Crystal  Symmetry  Case  measured  Theory  Volume [Å³/atom]
SiSTe  R3̄m  -  -  optB86b-vdW  22.5
W₅TiAl₂  P4̄m2  -  -  r²SCAN+SOC  15.4
Be₄CdTe₅  I4̄m2  uniaxially strained by +0.8% along [001]  -  PET-OMat-S (machine-learned potential)  25.2
CdO  Fm-3m  -  volume = 12.94 Å³/atom (diffraction)  optB88-vdW  13.5
TaWRu₃Co₃  P4mm  -  -  SevenNet-0 (machine-learned potential)  13.4
In2Al3N4Sb  R3m  -  -  hybrid DFT (HSE06)  15.4
Ru₂CuAl₃  Cmmm  -  -  vdW-DF-C09  13.2
Cs₂HfCl₄Br₂  C2/m  +2% equibiaxial strain in (100)  -  vdW-DF3-opt1  31.4
Ruddlesden-Popper Sr₂TiO₄  -  -  volume = 13.58 Å³/atom (diffraction)  DFT (r2SCAN)  13.6
TiHfSb  I4/mmm  -  -  rev-vdW-DF2  20.9
AgHg₂InSe₄  I4̄2m  -  -  SCAN+rVV10  28.2
Ti₃TaC₂  R3̄m  -  -  N12  12.9